Simulation summary

AgSc<sub>2</sub>Au (Fm-3m) / r2SCAN / heat of formation: -0.60 eV/atom
InGa5NPBi4 (Pmm2) / r2SCAN+D3(BJ) / density of states within about 0.4 eV of the Fermi energy: 0.120 states/eV per atom
delafossite AgAlO<sub>2</sub> (R-3m) / WC / calculated electronic band gap: 1.43 eV [lab value: band gap = 3.2 eV (3-layer polytype, powder, diffuse reflectance)]
Sr6Te4SSe (C2/m) / PBEsol / heat of formation: -1.85 eV/atom
orthorhombic YAlO<sub>3</sub>, at 3 GPa / DD-r2SCANH / calculated direct gap E<sub>g</sub>,dir: 8.683 eV
Cs<sub>2</sub>PbCl<sub>2</sub>At<sub>2</sub> (I4/mmm), at 1.5 GPa / r2SCAN / calculated direct gap E<sub>g</sub>,dir: 2.587 eV
Ta<sub>2</sub>BeCo<sub>3</sub> (R-3m), on the lattice of Ta2BeNb3 / PBEsol (remark: without LO-TO splitting) / maximum zone-center phonon frequency (no LO-TO splitting): 267 cm⁻¹
Cs<sub>2</sub>Rb<sub>2</sub>NaAg<sub>3</sub>S<sub>4</sub> (Fmm2) / PBEsol / atomic volume: 26.2 Å^3/atom